| Crystal | Space group | Case | Theory | Remark | net magnetic moment μ [Bohr magnetons per atom] | lab value |
|---|---|---|---|---|---|---|
| CrLa2N2O2 | P-6m2, #187 | external pressure of 3 GPa | DFT (PBEsol) | - | 0.25 | - |
| FeNi | R-3m, #166 | uniaxial strain ∥ [11-20]: -2% | DFT (PBEsol) | - | 1.52 | unstrained Fe0.5Ni0.5 (alloy, Fm-3m): saturation moment per atom 1.65 μB (magnetisation) |
| Fe2CoNi | P2/m | - | DFT (r2SCAN) | - | 1.98 | - |
| tetragonal molybdenum(IV) oxide | - | uniaxial strain ∥ [001]: +1.2% | DFT (PBE) | - | 0.67 | - |
| RbMnTe2 | I-4m2 | +3% biaxial strain in the (100) plane | SCAN | - | 1.00 | - |
| VPtTe4 | P2/m | at 6 GPa | r2SCAN+rVV10 | - | 0.30 | - |
| fcc nickel | - | (111)-plane biaxial strain: +2.4% | DFT (PBEsol) | - | 0.64 | unstrained Ni (fcc, Fm-3m): saturation moment per atom 0.6 μB |
| Ag3Pd3Fe2 | P4mm, #99 | constrained to the Fe2Co3Ag3 lattice | DFT (PBE) | - | 0.89 | - |
| Fe3BiLi4O8 | R-3m, #166 | - | PBE+U | - | 0.31 | - |
| Co3Fe | Pmmm, #47 | - | DFT (r2SCAN) | - | 2.00 | - |
| Ni5PtMn2 | Pmmm, #47 | +2% axial strain along [100] at fixed cross-section | DFT (PBE) | - | 1.18 | - |
| manganous oxide (MnO) | R-3m, #166 | uniaxial strain ∥ [11-20]: +1% | DFT (PBEsol) | - | 0.00 | - |
| α-chromium sesquioxide | - | (10-10)-plane biaxial strain: +1% | r2SCAN+rVV10 | - | 0.00 | - |
| CdNiFe4O8 | R3m | on the lattice of MgNiFe4O8 | hybrid DFT (HSE06) | doubtful | 1.29 | - |
| Mn3Na2Ge5O14 | P-1, #2 | - | DFT (r2SCAN) | - | 0.21 | - |
| Ni3Fe3Si2 | Pmmm, #47 | - | DFT (LDA) | - | 0.77 | - |
| TaVO4 | Cmc2_1, #36 | - | revTPSS | - | 0.33 | - |
| Fe2Ge3 | P-4c2, #116 | constrained to the Ru2Ge3 lattice | TASK | - | 0.93 | - |
| V3NaK2O9 | Pm, #6 | - | PBE+U | - | 0.00 | - |
| ilmenite-type MnSnO3 | R-3 | at 12 GPa | PBEsol+U | - | 0.00 | - |
| Magnéli phase V5O9 | - | +2.4% equibiaxial strain in (001), other strain components zero | DFT (PBEsol) | - | 0.50 | - |
| SnAl4Ni15 | P4/mmm, #123 | - | DFT (PBE) | - | 0.15 | - |
| CrGaO3 | R3c, #161 | - | hybrid DFT (HSE06) | - | 0.60 | - |
| MnNiP | P-62m | +0.8% biaxial strain in the (0001) plane | PBE+rVV10L | - | 0.79 | - |
| AlZnMn2 | P4/mmm, #123 | - | PW91 | - | 1.25 | - |
| ZrMnO3 | R-3, #148 | constrained to the MnTiO3 lattice | DFT (r2SCAN) | - | 0.00 | - |
| Fe3Mn | P4/mmm, #123 | - | revPBE | - | 1.83 | - |
| ReMo3S4Se4 | P-6m2, #187 | (0001)-plane biaxial strain: +2% | PBE+D3(BJ) | - | 0.02 | - |
| NiPdPtFe9 | Amm2, #38 | -4.5% equibiaxial strain in (100), other strain components zero | DFT (PBEsol) | - | 1.42 | - |
| NiCoHfSi2 | I-4m2, #119 | shear strain of +3.6% between the [001] and [110] directions | DFT (PBEsol) | - | 0.08 | - |
| SmSbTe | P4/nmm, #129 | shear strain of +0.75% between the [110] and [001] directions | DFT (PBEsol) | - | 1.78 | - |
| VMnCuF6 | P4_2nm, #102 | - | hybrid DFT (HSE06) | - | 0.78 | - |